Simulation summary

Q: What does PW91 give for the VPtNi(010) surface in Imm2 (5.5 Å film) (remark: doubtful: it includes the strain energy of another functional's geometry)?
A: The γ_surf is 2.9 J/m^2.

Task: estimate the DFT-PBE result for the Li₂MnCoAs₂(001) surface in P4̄m2 (6.2 Å film) (remark: doubtful).
Answer: density of states N(E) averaged over approximately EF ± 0.2 eV 0.525 states/eV per atom, spin polarization near EF -22.38 % and maximum spin magnetic moment on a single atom 2.257 μ_B

Q: What does DFT-PBEsol give for the TaWO₄(100) surface in Cmmm (10.5 Å film)?
A: The mean nearest-neighbor separation is 1.970 angstrom, the vertical distance between the film's topmost and bottommost nuclei is 9.816 angstrom and the min. internuclear distance is 1.872 angstrom.

Q: What does rev-vdW-DF2 give for an As_S center in ordered GeS₀.₅Se₀.₅ in Pmn2₁ (12.5% As)?
A: The cell length a is 3.769 angstrom, the b lattice parameter is 10.72 angstrom, the c-axis lattice parameter is 4.398 angstrom, the average distance from the impurity site to the 3 nearest atoms is 2.571 angstrom and the change in average atomic volume is -0.272 %.

Q: What does DFT-r2SCAN give for a Ge_Si center in E-phase TiNiSi (1 in 8) (remark: doubtful: it includes the strain energy of another functional's geometry)?
A: The ΔE_sub is 0.5 eV.

Task: estimate the MACE-MPA-0 (machine-learned potential) result for a neutral O vacancy (site 6 of 6) in Mg3CdZn2O6 in P1 (24-atom cell, from the pure elements).
Answer: formation enthalpy 4.0 eV

Q: What does PBEsol+D3 give for a neutral V_P center (site 3 of 7) in GaAl₆P₇ in Cm (42-atom cell) (remark: doubtful: the moment doesn't fit the electron count, so bands are partly filled on this k-mesh)?
A: The M_tot per cell is 0.667 μ_B and the maximum spin magnetic moment on a single atom is 0.042 μ_B.

Q: What does DFT-PBEsol give for a Sb_S center in ordered PbS₀.₅Se₀.₅ in P4/nmm (1 in 8)?
A: The calculated HOMO-LUMO energy gap ΔEHL is 0.000 eV.

Q: What does DFT-PBE give for ordered AlP₀.₅Sb₀.₅ in Cm?
A: The cell length a is 7.169 angstrom, the b lattice parameter is 4.139 angstrom, the c-axis lattice parameter is 7.207 angstrom, the mass per unit volume is 3.402 g/cm^3, the mean nearest-neighbor separation is 2.468 angstrom and the mean P–neighbor distance (4 nearest neighbors) is 2.462 angstrom.

Task: estimate the DFT-PBEsol result for the (010) surface of CoPtSi2 in Pmc21 (5.9 Å film).
Answer: vacuum work function 4.8 eV

Q: What does DFT-PBE give for ordered Ge₀.₁₂₅Si₀.₈₇₅ in R3?
A: The density of states N(E) averaged over approximately EF ± 0.4 eV is 0.125 states/eV per atom.

Q: What does DFT-PBE give for S substituting for N (site 2 of 4) in α-Si3N4 in P31c (1 in 16) (remark: doubtful: the moment doesn't fit the electron count, so bands are partly filled on this k-mesh)?
A: The calculated maximum gap around the Fermi energy is 3.248 eV and the calculated HOMO-LUMO energy gap ΔEHL is 0.000 eV.
Experimentally, undoped Si3N4 (P31c) has an optical gap of 5.6 eV (powder, diffuse reflectance edge).

Q: What does PBE+D3 give for the SrAl₄(100) surface in I4/mmm (6.6 Å film) (remark: doubtful: it includes the strain energy of another functional's geometry)?
A: The γ_surf is 1.0 J/m^2.

Q: What does AM05 give for Hg4Se3S in P-43m?
A: The E_f is -0.3 eV/atom.

Task: estimate the PET-OMat-S (machine-learned potential) result for the MgGeAs₂(010) surface in Pna2₁ (8.4 Å film).
Answer: γ_surf 0.5 J/m^2

Task: estimate the DFT (LDA) result for ZrSSe in P1.
Answer: calculated maximum gap around the Fermi energy 0.458 eV and calculated HOMO-LUMO energy gap ΔEHL 0.458 eV
Measurements on ZrSSe (alloy, P-3m1) find a band gap of 1.32 eV (optical absorption).

Task: estimate the rev-vdW-DF2 result for a neutral Geᵢ center in Ge₂InSbSe₅ in P3m1 (36-atom cell, from the pure elements).
Answer: formation enthalpy 0.8 eV

Task: estimate the PBE+D3(BJ) result for Cs2SiAsP in Ima2 (remark: doubtful: it includes the strain energy of another functional's geometry).
Answer: E_f -0.5 eV/atom

Q: What does DFT-PBEsol give for the MoSi2-type Hf₂Cu(001) surface (22.3 Å film)?
A: The density of states N(E) averaged over approximately EF ± 0.2 eV is 1.161 states/eV per atom.

Q: What does PW91 give for a neutral Liᵢ center in Sr₂MgH₆ in P3̄m1 (27-atom cell) (remark: doubtful)?
A: The M_tot per cell is 0.368 μ_B and the maximum spin magnetic moment on a single atom is 0.017 μ_B.

Task: estimate the DFT (LDA) result for TiTa₂Nb₃N₆ in P3m1.
Answer: density of states N(E) averaged over approximately EF ± 0.4 eV 0.310 states/eV per atom

Q: What does DFT-r2SCAN give for the InScAl₂O₆(001) surface in P2₁/c (7.7 Å film)?
A: The γ_surf is 1.5 J/m^2.

Task: estimate the PBE+D3(BJ) result for V₂PAsS₆ in Cm.
Answer: atomic volume 19 Å3/atom

Q: What does PET-OMAD-S+D3(BJ) (machine-learned potential) give for ordered SnS₁.₄Se₀.₆ in Cm?
A: The E_f is -0.5 eV/atom.

Q: What does WC give for In₃GaScAlN₆ in Cm?
A: The hole conductivity effective mass (directional harmonic mean) is 0.393 m₀.

Task: estimate the SevenNet-0 (machine-learned potential) result for the Ni₃In₂Bi₂(001) surface in C2/m (10.2 Å film).
Answer: γ_surf 0.6 J/m^2

Q: What does DFT (LDA) give for Pd3Cu in I4/mmm?
A: The density of states N(E) averaged over approximately EF ± 0.2 eV is 1.267 states/eV per atom and the Fermi velocity averaged over the Fermi surface is 2.508 10⁵ m/s.

Q: What does DFT-PBEsol give for the CuMnAs(100) surface in P4/nmm (7.1 Å film) (remark: not the ground state)?
A: The mean nearest-neighbor separation is 2.413 angstrom, the vertical distance between the film's topmost and bottommost nuclei is 5.703 angstrom and the min. internuclear distance is 2.393 angstrom.

Q: What does DFT-PBEsol give for a (110) thin film of IrV (about 8 Å thick, with Pt for the outermost Ir)?
A: The mean nearest-neighbor separation is 2.585 angstrom, the geometric thickness (center to center of the outermost atoms) is 5.663 angstrom and the nearest-neighbour distance from a substitution site to the rest of the slab is 2.617 angstrom.

Q: What does TPSS give for ordered In₀.₂Al₀.₈As₀.₈Sb₀.₂ in Imm2?
A: The calculated maximum gap around the Fermi energy is 1.086 eV and the calculated HOMO-LUMO energy gap ΔEHL is 1.086 eV.

Q: What does HSE06@PBE give for ordered CaSe₀.₅S₀.₅ in P4/mmm?
A: The calculated Eg is 3.2 eV.

Task: estimate the DFT-PBE result for the TiNb(110) surface in I4₁/amd (4.6 Å film).
Answer: vacuum work function 3.9 eV